First-principles data

crystal; symmetry; case; theory; remark; result; experiment
ordered NbW0.25Mo0.75; P4/mmm; Cr_Mo (site 1 of 2), sublattice concentration 1/12; PBEsol; -; density of states within about 0.4 eV of the Fermi level 0.708 states/eV per atom; -
In2Ga4As3Sb3; P31m; (10-10) surface, t_film = 12.7 Å; HISS+SOC; -; theoretical band gap 1.3 eV; -
Mg3Y3PtPd2; P-62m; (10-10) surface, t_film = 19.0 Å; WC; -; density of states within about 0.2 eV of the Fermi level 0.792 states/eV per atom; -
Nb2Ru2Au; P4/mbm; Ru_Nb^×, 30-atom cell, chemical potentials of the pure elements; r2SCAN; -; defect formation energy 1.5 eV; -
MoCo2; -; (001)-oriented film, film thickness ca. 8 Å, {0001} surface in the underlying hexagonal setting, Ni substitution at the outermost Co positions; HISS; -; theoretical band gap 0.0 eV; -
Ca3Y; P4/nmm; -; SevenNet-l3i5 (machine-learned potential); -; volume 40 Å³ per atom; -
Mg2PtSn; P4/mmm; -; r2SCAN; doubtful; density of states within about 0.2 eV of the Fermi level 0.291 states/eV per atom; -
Au2Al; Cmc21; (010) surface, t_film = 8.8 Å; AM05; -; work function 4.5 eV; -
TaMoSi; -; (010)-oriented film, thickness ≈ 12 Å, indexed as {100} in the underlying tetragonal cell, Nb substituted for the outermost Ta; PBEsol; -; work function 3.9 eV; -
KHgTlTe; F-43m; (110) surface, 8.5 Å film; PBEsol; doubtful: the cells may differ in a second way, such as a distortion that only some of them made, so their differences needn't come from the stated change; electron affinity 3.1 eV; -
MnPt3Cu; Cmcm; (001) surface, 7.7 Å film; r2SCAN; not the ground state; "mean distance to the nearest neighbour 2.631 Å; distance between the film's outermost nuclei 6.009 Å; shortest distance between two atoms 2.597 Å"; -
Cd2Zn4STe5; P1; Li_Zn (site 2 of 4), sublattice concentration 1/8; PET-OMAD-S (machine-learned potential); -; substitution energy -0.3 eV; -
Mg4Sc3TiRh4Pt4; P-42m; -; r2SCAN; doubtful: the cell and its end members may not have kept one structure; energy of mixing from MgScRhPt and MgTiRhPt in the P-42m structure -3.104 meV/atom; -
SnPb5SeTe2S3; Pm; -; r²SCAN50; -; theoretical band gap 2.3 eV; -
MgYPd5P2; P4/mmm; -; mBEEF; -; density of states within about 0.4 eV of the Fermi level 0.247 states/eV per atom; -
CrCu8; I4/mmm; (001) surface, 5.4 Å film; PBEsol; -; net moment 0.5 μB per atom; -
MnFePdNi; P3m1; (11-20) surface, 5.1 Å film; r2SCAN; doubtful; surface energy 1.9 J/m²; -
Mg2Cd2AsSe2I; P1; -; rVV10; doubtful: it includes the strain energy of another functional's geometry; energy of mixing from Cd4AsSe2I and Mg4AsSe2I in the I-4 structure -7.806 meV/atom; -
La2TeH4; R-3m; P substituting for Te, 14.3% P; r2SCAN; doubtful; largest spin moment on one atom 0.528 μB; -
SmTiGe; I4/mmm; (100) surface, t_film = 4.0 Å; PBEsol; -; surface energy 1.3 J/m²; -
NbPd; -; (100)-oriented film, thickness t ≈ 9 Å (ordered-cell indices), Hf substitution at the outermost Nb sites; r2SCAN; -; theoretical band gap 0.0 eV; -
Ag9ZnIn2; P4/mmm; Cd_In, sublattice concentration 1/4; r2SCAN; -; density of states within about 0.4 eV of the Fermi level 0.284 states/eV per atom; -
ordered Sr0.5Ca0.5AuZn; P-3m1; (11-20) surface, t_film = 6.8 Å; r²SCAN+SOC; doubtful; density of states within about 0.2 eV of the Fermi level 0.615 states/eV per atom; -
CaSnO3; Pnma; P_O (next to 2 Ca and 2 Sn), sublattice concentration 1/24; r²SCAN+D3(BJ); -; "theoretical widest gap near the Fermi level 1.404 eV; theoretical gap between filled and empty levels 1.404 eV"; undoped CaSnO3 (Pnma): optical gap 4.44 eV (at an unstated temperature)
Pd3AuSb8; R-3; (0001) surface, t_film = 3.8 Å; mBEEF; doubtful; work function 4.5 eV; -
Sr5Al6; P-6m2; Hf substituting for Sr (14-fold site), 1 in 20; PBEsol; -; density of states within about 0.4 eV of the Fermi level 0.576 states/eV per atom; -
MgMn2O8; P-3m1; sheet, 2 layers; LDA; -; ionization potential 8.7 eV; -
SnHfNb2S8; P2/m; V_Nb^× (site 1 of 2), 24-atom cell, chemical potentials of the pure elements; r²SCAN+D3(BJ); doubtful: the cell, or its vacuum, may be too small for this result; defect formation energy 4.8 eV; -
Ge3Bi11SeTe21; P31m; -; B3LYP; doubtful; "theoretical widest gap near the Fermi level 0.738 eV; theoretical gap between filled and empty levels 0.738 eV"; -
4Hb-TaSe2; P63/mmc; -; r²SCAN+D3(BJ); -; density of states within about 0.4 eV of the Fermi level 0.537 states/eV per atom; -
α-MnSO4; -; -; mBJ; -; net moment 0.8 μB per atom; -
Mg2Pt6B; Fm-3m; V_Mg^×, 36-atom cell, chemical potentials of the pure elements; HSE06; doubtful: it includes the strain energy of another functional's geometry; defect formation energy 4.1 eV; -